Compound & Symmetry & Case & Functional & Remark & Result & experiment \\
\hline
FeGe2 & P42/mnm & - & rSCAN & - & energy relative to the I4/mcm phase 42.71 meV per atom & - \\
Sb2S2Te & I4/mmm & - & r²SCAN-L & - & heat of formation -0.03 eV per atom & - \\
Co2Fe2Si & R-3m, rhombohedral & - & GGA-PBEsol & - & cell volume per atom 10.6 Å^3/atom & - \\
C34H26 & P-1 & at 0.5 GPa & rVV10 & - & cell volume per atom 9.1 Å^3/atom & C34H26 (P-1) at ambient pressure: volume 10.47 Å³/atom (293 K, diffraction) \\
ReW2TaS8 & Cm, monoclinic & -1% uniaxial strain along [001] & r²SCAN+D3(BJ) & - & density of states within about 0.4 eV of the Fermi energy 0.324 states/eV per atom; strain energy 1.243 meV per atom; applied uniaxial stress (σ > 0 for tension) -2.133 GPa & - \\
BeZn3S3Se & P3m1 & - & PET-OMAD-S (machine-learned potential) & - & C44 30.93 GPa; polycrystalline Poisson's ratio ν (Hill average) 0.292; longitudinal sound speed in the polycrystalline material 5.427 km/s; polycrystalline transverse sound velocity 2.941 km/s; elastic-constant Debye temperature T_D 368.3 K & - \\
AlCo2V & P4/mmm, tetragonal & - & MACE-MPA-0 (machine-learned potential) & - & heat of formation -0.36 eV per atom & - \\
famatinite-type In3GaAs4 & I-42m & -3% uniaxial strain along [001] & GGA-PBEsol & - & strain energy 3.727 meV per atom; applied uniaxial stress (σ > 0 for tension) -1.443 GPa & - \\
Pb7STe6 & C2/m, monoclinic & - & r²SCAN & - & hole eff. mass (directional harmonic avg.) 0.138 m₀ & - \\
HfZr2S3Se3 & Cm & +1.6% biaxial strain in the (001) plane & PET-OMat-S+D3(BJ) (machine-learned potential) & - & cell volume per atom 23.6 Å^3/atom & - \\
Pb2Hg3ZnS6 & P3m1 & - & AM05 & - & calculated smallest direct gap 0.643 eV & - \\
Zn2Rh4TiMg & P4/mmm, tetragonal & +2.4% shear strain between [100] and [001] & GGA-PBEsol & - & density of states within about 0.2 eV of the Fermi energy 0.379 states/eV per atom; strain energy 2.552 meV per atom; tangential stress 2.474 GPa & - \\
CuAlBaS3 & Cmcm, orthorhombic & - & HSE & - & calculated band gap 1.74 eV & - \\
Y2Mg & I4/mmm, tetragonal & - & r²SCAN & - & density of states within about 0.2 eV of the Fermi energy 1.312 states/eV per atom; mean Fermi velocity ⟨v_F⟩ 2.151 10⁵ m/s; Voigt–Reuss–Hill shear modulus 26.77 GPa; Young's modulus (Voigt–Reuss–Hill average) 65.85 GPa; C11 67.73 GPa; C12 29.98 GPa & - \\
Au2TaNb2 & I4/mmm, tetragonal & on the lattice of Nb2VAu2 & r²SCAN & - & mean distance to the closest neighbouring atom 2.792 Å; ⟨d_NN⟩ (Ta site, 14-fold coordination) 2.982 Å & - \\
Ga4Ni2HfLu & Amm2, orthorhombic & - & AM05 & - & density of states within about 0.2 eV of the Fermi energy 0.241 states/eV per atom & - \\
LiCo2Zr2 & Immm, orthorhombic & -3% uniaxial strain along [010], other dimensions held & r²SCAN & - & mean distance to the closest neighbouring atom 2.407 Å; shortest bond length from Zr to its first coordination sphere 2.539 Å; d_max from Zr to its first coordination shell 3.072 Å & - \\
Cr2Se2ClI & Pmm2, orthorhombic & +2% biaxial strain in the (001) plane & r²SCAN & - & net magnetic moment μ 1.00 μ_B/atom & - \\
SnPb2SiP4 & I-4, tetragonal & - & GLLB-SC & - & calculated band gap 0.51 eV & - \\
CsAuC2 & P42/mmc & - & BLYP+D3(BJ) & - & C33 18.30 GPa; C44 1.20 GPa; polycrystalline Poisson's ratio ν (Hill average) 0.318 & - \\
Cd2Pb4O4BrCl3 & P1, triclinic & -0.75% biaxial strain in the (010) plane & vdW-DF3-opt2 & - & calculated band gap 2.28 eV & - \\
Zr2LaMg3 & P4/mmm, tetragonal & - & r²SCAN+rVV10 & doubtful: it includes the strain energy of another functional's geometry & heat of formation 0.05 eV per atom & - \\
SnPt5P & P4/mmm, tetragonal & - & WC & doubtful: it includes the strain energy of another functional's geometry & heat of formation -0.41 eV per atom & - \\
InScLi2S4 & P2221, orthorhombic & - & HSE & - & calculated band gap 3.84 eV & - \\